DFT results

HfTiTa$_{4}$Nb$_{2}$C$_{8}$ (P$\bar{1}$, triclinic); SevenNet-l3i5 (machine-learned potential); E$_{f}$: -0.72 eV/atom
Ge$_{3}$Sn$_{2}$SiN$_{8}$ (Pm, monoclinic); PET-OMat-S+D3(BJ) (machine-learned potential); E$_{f}$: -0.18 eV/atom
Nb2Mo2S5Se3 (P3m1); PBE+D2 (remark: doubtful: it includes the strain energy of another functional's geometry); E$_{f}$: -0.86 eV/atom
Mn$_{12}$Si$_{3}$Ge (Pm$\bar{3}$m, cubic); r²SCAN (remark: doubtful); E$_{f}$: -0.07 eV/atom
SnSiGe$_{2}$ (R3m, rhombohedral); PET-OMAD-S (machine-learned potential); E$_{f}$: 0.08 eV/atom
Bi2Sb2TeSe5, sheet; PBE; E$_{f}$: -0.27 eV/atom
cobalt ruthenium nickel silicide CoRu$_{2}$Ni$_{2}$Si$_{10}$ (Imm2, orthorhombic); PBE; E$_{f}$: -0.36 eV/atom
In$_{6}$Te$_{4}$SeS (Cm, monoclinic); PBE+D3(BJ); E$_{f}$: -0.34 eV/atom
Pb$_{2}$Cd$_{2}$Se$_{3}$S (I4/mmm, tetragonal); LDA; E$_{f}$: -0.47 eV/atom
AgCrTiS4 (Imma); PBEsol; E$_{f}$: -0.85 eV/atom
orthorhombic palladium disulfide, isolated sheet, 1 ML; rVV10; E$_{f}$: -0.23 eV/atom
chromium iron arsenide CrFeAs (P4/nmm, tetragonal); PBEsol (remark: doubtful); E$_{f}$: -0.14 eV/atom
SnO$_{2}$ (tin(IV) oxide) (P6$_{4}$22, hexagonal); MACE-MPA-0 (machine-learned potential); E$_{f}$: -1.44 eV/atom; vs experiment: SnO2 (P42/mnm): formation enthalpy = -577.6 kJ/mol (298 K)
Sc$_{2}$Ge$_{2}$SeS$_{4}$ (P3m1, trigonal); rVV10; E$_{f}$: -1.21 eV/atom
CsKNaScF$_{6}$ (Pmmm, orthorhombic); PBE; E$_{f}$: -3.26 eV/atom
Sb$_{2}$NbAsO$_{10}$ (Amm2, orthorhombic); PBE; E$_{f}$: -1.42 eV/atom
SnGeSb$_{4}$Se$_{4}$Te$_{4}$ (Cm, monoclinic); LDA (remark: doubtful: it includes the strain energy of another functional's geometry); E$_{f}$: -0.13 eV/atom
BiSeCl (bismuth selenide chloride) (Pnma, orthorhombic); PBE+D3(BJ); E$_{f}$: -0.72 eV/atom
rhombohedral indium(II) selenide, isolated sheet, 1 ML; PBE+D3(BJ); E$_{f}$: -0.41 eV/atom
Hf3ZrMn8 (P3m1); SevenNet-0 (machine-learned potential); E$_{f}$: -0.26 eV/atom
lanthanum platinum indium silicide LaPtInSi$_{2}$ (Pmm2, orthorhombic); PBEsol (remark: doubtful: it includes the strain energy of another functional's geometry); E$_{f}$: -0.67 eV/atom
In$_{2}$TeSe (P3m1, trigonal); rev-vdW-DF2; E$_{f}$: -0.38 eV/atom
In4GaP5 (R3m); PBE+D3 (remark: doubtful: it includes the strain energy of another functional's geometry); E$_{f}$: -0.26 eV/atom
HfTiO$_{4}$ (hafnium titanate) (Pmmm, orthorhombic); rSCAN (remark: doubtful: it includes the strain energy of another functional's geometry); E$_{f}$: -3.59 eV/atom; vs experiment: HfTiO4 (orthorhombic alpha-PbO2 type, disordered, Pbcn): formation enthalpy = -2034 kJ/mol (powder, 298 K, oxide-melt solution calorimetry with tabulated oxide enthalpies)